cubic antiperovskite Ca<sub>3</sub>PN / HSE06 hybrid DFT / mean atomic volume 21 Å³ per atom [measured: volume 21.16 Å³/atom (diffraction)]
ScVO<sub>4</sub> (Cmcm) / HSE06 hybrid DFT / mean atomic volume 13 Å³ per atom [measured: ScVO4 (I41/amd): volume 11.79 Å³/atom (296 K, diffraction)]
Y2GaSbO7 (Imma) / r2SCAN meta-GGA / mean atomic volume 12 Å³ per atom
InSiSb (P-3m1) / r²SCAN+rVV10 / mean atomic volume 29 Å³ per atom
NbWS<sub>4</sub> (Pmmn) / rev-vdW-DF2 / mean atomic volume 19 Å³ per atom
NbMn<sub>2</sub>Ni<sub>9</sub> (P4/mmm) / r2SCAN meta-GGA / mean atomic volume 12 Å³ per atom
Al<sub>3</sub>BC (P6<sub>3</sub>cm) / HSEsol / mean atomic volume 12 Å³ per atom
Ba6SnSbN2 (P-6m2) / r2SCAN meta-GGA / mean atomic volume 34 Å³ per atom
CuPdO2 (P42/mmc) / r2SCAN meta-GGA / mean atomic volume 12 Å³ per atom
CaZnOS (P6<sub>3</sub>mc) / r²SCAN+rVV10 / mean atomic volume 17 Å³ per atom
Sc<sub>2</sub>Ti<sub>2</sub>O<sub>7</sub> (Fd-3m) / HSE06 hybrid DFT / mean atomic volume 11 Å³ per atom
Ag<sub>4</sub>CrIr<sub>3</sub>(SO<sub>4</sub>)<sub>8</sub> (P-1) / r²SCANh / mean atomic volume 13 Å³ per atom
BiIn2Te3 (P-3m1) / r²SCAN+rVV10 / mean atomic volume 31 Å³ per atom
La<sub>2</sub>Pd<sub>15</sub>Ag<sub>2</sub> (R-3m) / r2SCAN meta-GGA / mean atomic volume 17 Å³ per atom
MnSnI4 (P2/c) / r²SCAN+rVV10 / mean atomic volume 37 Å³ per atom
Ga<sub>4</sub>GeSb<sub>2</sub>Se (I-4) / r2SCAN meta-GGA / mean atomic volume 26 Å³ per atom